formula & symmetry & case & functional & remark & result & experiment \\
\hline
Zn5Co2La & Immm, No. 71 & neutral La vacancy defect, 32-atom host supercell & r2SCAN+rVV10 & - & electronic density of states near the Fermi level (within about 0.4 eV) 0.639 states/eV per atom & - \\
In6Ir4Ba(001) surface & I-42m, No. 121 & 9.9-Å-thick slab & HSE06 hybrid DFT & - & calculated Eg 0.00 eV & - \\
GaNiHf & P-62m, No. 189 & - & HSE06 hybrid DFT & - & calculated Eg 0.00 eV & - \\
Sb2OSSe & C2/m, No. 12 & free-standing 2D crystal, number of layers: 1 & rVV10 & - & ionization potential 5.31 eV & - \\
Ni5Nb3Sb5 & C2, No. 5 & substitutional Mn impurity at the Nb site (site 1 of 2), 1-in-6 replacement & GAM & doubtful: the moment doesn't fit the electron count, so bands are partly filled on this k-mesh & total spin moment ms of the cell 3.265 μB; largest local magnetic moment (spin contribution) 3.964 μB & - \\
Al7Mg2Ca3 & - & thin (100)-oriented layer, film thickness ~14 Å, plane indexed on the ordered lattice, Ga replacing the outermost Al atoms & HSE06 hybrid DFT & doubtful: a label or description may not fit the structure that was computed & electronic density of states near the Fermi level (within about 0.2 eV) 0.362 states/eV per atom & - \\
FeMnMo2V4 & Pmm2, No. 25 & - & DFT (PBEsol) & - & calculated Eg 0.00 eV & - \\
SrBiNO5 & P1 & Sn substituting for Bi, 1 in 4 & PBEsol+D3(BJ) & doubtful: it includes the strain energy of another functional's geometry & energy of substitution 0.22 eV & - \\
Ga2NiRuCa(100) surface & I-4m2, No. 119 & 4.1-Å-thick slab & r2SCAN meta-GGA & - & ⟨dNN⟩ 2.488 Å; extent of the slab's atomic coordinates along the surface normal 2.808 Å; minimum interatomic distance 2.383 Å & - \\
CuAu5Ca6 & Cmmm, No. 65 & - & HSE06 hybrid DFT & - & electronic density of states near the Fermi level (within about 0.4 eV) 0.574 states/eV per atom & - \\
magnesium tetraboride & Pnma, No. 62 & substitutional Ta impurity at the Mg site, 1-in-8 replacement & HSEsol & doubtful: the moment doesn't fit the electron count, so bands are partly filled on this k-mesh & calculated energy gap between occupied and unoccupied states 0.000 eV; total spin moment ms of the cell 0.750 μB; largest local magnetic moment (spin contribution) 0.333 μB & - \\
geikielite (magnesium titanate) & - & - & DFT (PBEsol) & - & formation energy per atom -3.04 eV atom⁻¹ & formation enthalpy -1570 kJ/mol (298 K, Kubaschewski's thermochemical tables) \\
Al6P2AsSb3 & P3m1, No. 156 & neutral P vacancy defect (site 2 of 2), 48-atom host supercell & r2SCAN meta-GGA & - & calculated energy gap between occupied and unoccupied states 0.000 eV & - \\
Sn2Cu3Ni6Sb & P-3m1, No. 164 & substitutional Au impurity at the Ni site (next to 4 Cu, 1 Sb and 3 Sn), 1-in-24 replacement & r2SCAN meta-GGA & - & energy of substitution 0.84 eV & - \\
Fr2TaOCl5 & I4mm & (100) surface, 3.5 Å film & SOGGA & - & calculated direct band gap 2.808 eV & - \\
OsCs2O2Cl4(100) surface & I4/mmm, No. 139 & 10.8-Å-thick slab & HISS & doubtful: it includes the strain energy of another functional's geometry & surface energy σ 0.10 J/m2 & - \\
Ag2MgBa3(110) surface & P4/mmm, No. 123 & 5.7-Å-thick slab & HSE06 hybrid DFT & - & calculated Eg 0.00 eV & - \\
SnPt2Sc & P6_3/mmc, No. 194 & neutral interstitial Pt, 32-atom host supercell & r2SCAN meta-GGA & - & electronic density of states near the Fermi level (within about 0.4 eV) 0.385 states/eV per atom & - \\
Ni4YSb2 & P4_2/mnm, No. 136 & - & PET-OMat-S (machine-learned potential) & without LO-TO splitting & top zone-centre optical mode 242 1/cm & - \\
Ni4MnGe(100) surface & C2/m, No. 12 & 11.2-Å-thick slab & r2SCAN meta-GGA & - & electronic density of states near the Fermi level (within about 0.2 eV) 0.694 states/eV per atom; spin polarisation in the vicinity of the Fermi level -35.96 %; largest local magnetic moment (spin contribution) 3.593 μB & - \\
FeIn2O4 & I41/amd & Cu substituting for Fe, 1 in 4 & HSE06 hybrid DFT & doubtful: it includes the strain energy of another functional's geometry & energy of substitution 1.96 eV & - \\
Ag2Ta5Hf & P-4m2, No. 115 & - & r2SCAN meta-GGA & - & calculated Eg 0.00 eV & - \\
MgCd2SSe2 & P3m1 & (11-20) surface, 3.9 Å film & HSE06 hybrid DFT & - & E_vac − E_CBM 3.52 eV & - \\
YPd2Au8 & - & (100) film, about 7 Å thick (on the ordered crystal's own axes) & HSE06 hybrid DFT & - & calculated Eg 0.00 eV & - \\
Si2Te2I & P-1, No. 2 & free-standing 2D crystal, N = 4 layers & HSE12 & - & ionization potential 5.47 eV & - \\
HgTi2Br4(010) surface & C2/m, No. 12 & 3.4-Å-thick slab & MS0 & doubtful: it includes the strain energy of another functional's geometry & surface energy σ 0.20 J/m2 & - \\
H2CuSe2O6 & P2_1/c, No. 14 & - & HSE06 hybrid DFT & not the ground state & calculated energy gap between occupied and unoccupied states 3.613 eV; largest local magnetic moment (spin contribution) 0.773 μB & - \\
Sc2S3 & Fddd & Sb substituting for S (site 2 of 2), 1 in 24 & AM05 & doubtful: it includes the strain energy of another functional's geometry & energy of substitution 3.41 eV & - \\
Al3Ga2O8(100) surface & C2/m, No. 12 & 13.5-Å-thick slab & DFT (PBEsol) & - & electronic density of states near the Fermi level (within about 0.2 eV) 0.565 states/eV per atom & - \\
ordered LuSe0.75S0.25 & Pm-3m, No. 221 & - & HSE06 hybrid DFT & - & calculated Eg 0.00 eV & - \\
zinc oxide & I4cm, No. 108 & substitutional Ni impurity at the Zn site, 1-in-16 replacement & GW (G0W0@r2SCAN) & - & calculated largest energy gap near the Fermi level 1.623 eV; calculated energy gap between occupied and unoccupied states 1.623 eV & undoped ZnO (hexagonal, P63mc): band gap 3.3 eV \\
NbW4S8Se2 & Cm & sheet, 1 layer & rVV10 & - & calculated Eg 0.00 eV & - \\